Simulation summary

Crystal & Symmetry & System & Method & Remark & Result & experiment \\
\hline
HfTaO4 & P4/nmm & at 10 GPa & DFT (PBEsol) & doubtful: the average over energy may be far from the value at the Fermi level itself, and can even change the other way & D(E) averaged from about 0.4 eV below to about 0.4 eV above EF 0.633 states/eV per atom & - \\
CaCoGe & C2/m, monoclinic & at 6 GPa & DFT (PBEsol) & - & D(E) averaged from about 0.2 eV below to about 0.2 eV above EF 0.646 states/eV per atom; Voigt–Reuss–Hill shear modulus 39.87 GPa; Hill-averaged Young's modulus 102.7 GPa; relative enthalpy ΔH vs. the P4/nmm polymorph 121.6 meV/atom; Poisson's ratio (Voigt–Reuss–Hill average) 0.288; longitudinal acoustic velocity (polycrystalline average) 4.958 km/s & - \\
C3H12AlN & R3m, rhombohedral & at 3 GPa & PBEsol+D3(BJ)+SOC & doubtful & hole conductivity effective mass (directional harmonic mean) 1.897 m_e & - \\
CuPd & Pnma, orthorhombic & - & AM05 & doubtful: it includes the strain energy of another functional's geometry & ΔHf -0.07 eV per atom & CuPd (Pm-3m): formation enthalpy -0.131 eV/atom \\
S2SnSr & R-3m, rhombohedral & - & AM05 & - & volume 25.9 Å³/atom & - \\
HfPbS3 & R3c, rhombohedral & -1.6% biaxial strain in the (0001) plane & GLLB-SC & - & calculated direct gap Eg,dir 2.270 eV & - \\
HgMg2Te3 & Imm2, orthorhombic & - & DFT (PBEsol) & - & hole conductivity effective mass (directional harmonic mean) 0.291 m_e; Voigt–Reuss–Hill shear modulus 12.24 GPa; Hill-averaged Young's modulus 33.15 GPa; Poisson's ratio (Voigt–Reuss–Hill average) 0.354; longitudinal acoustic velocity (polycrystalline average) 3.236 km/s & - \\
C7H4Cl2O & P21 & +3% biaxial strain in the (001) plane, other dimensions held & HSE06+D3 & doubtful & hole conductivity effective mass (directional harmonic mean) 3.417 m_e & - \\